When CrMn2Co (space group P4/mmm) is calculated with r²SCAN + SOC, the spin-only saturation magnetization μ₀M_s is 1.16 T. We ran r²SCAN + SOC on cubic Ga2RhV (space group Fm-3m, #225) and found that its spin-only saturation magnetization μ₀M_s is 0.54 T. We ran r²SCAN + SOC on cubic N8Ti7V (space group Fm-3m, #225) and found that its spin-only saturation magnetization μ₀M_s is 0.10 T. We ran r²SCAN + SOC on rhombohedral CrMn4Se8 (space group R-3m, #166) and found that its spin-only saturation magnetization μ₀M_s is 0.75 T. We ran r²SCAN + SOC on cubic FePd6Sc (space group Fm-3m, #225) and found that its spin-only saturation magnetization μ₀M_s is 0.43 T. We ran r²SCAN + SOC on Ti3Mn2Cu (space group P4/mmm) and found that its spin-only saturation magnetization μ₀M_s is 0.24 T. When MnPdAuIn (space group F-43m) is calculated with r²SCAN + SOC, the spin-only saturation magnetization μ₀M_s is 0.75 T. When cubic MnNb6Sn (space group Pm-3, #200) is calculated with r²SCAN + SOC, the spin-only saturation magnetization μ₀M_s is 0.09 T. In experiments on ZnCr2Se4 (Fd-3m), the saturation moment per atom is 0.8571 μB (spinel, 2 K, magnetisation). We ran r²SCAN + SOC on ZnCr2Se4 (space group Fd-3m) and found that its spin-only saturation magnetization μ₀M_s is 0.48 T. When trigonal CsMoO8S2 (space group P-3, #147) is calculated with r²SCAN + SOC, the spin-only saturation magnetization μ₀M_s is 0.18 T. We ran r²SCAN + SOC on tetragonal Al4Co5Mn (space group P4/mmm, #123) and found that its spin-only saturation magnetization μ₀M_s is 0.49 T. When tetragonal Cu4Mn (space group I4/m, #87) is calculated with r²SCAN + SOC, the spin-only saturation magnetization μ₀M_s is 0.78 T.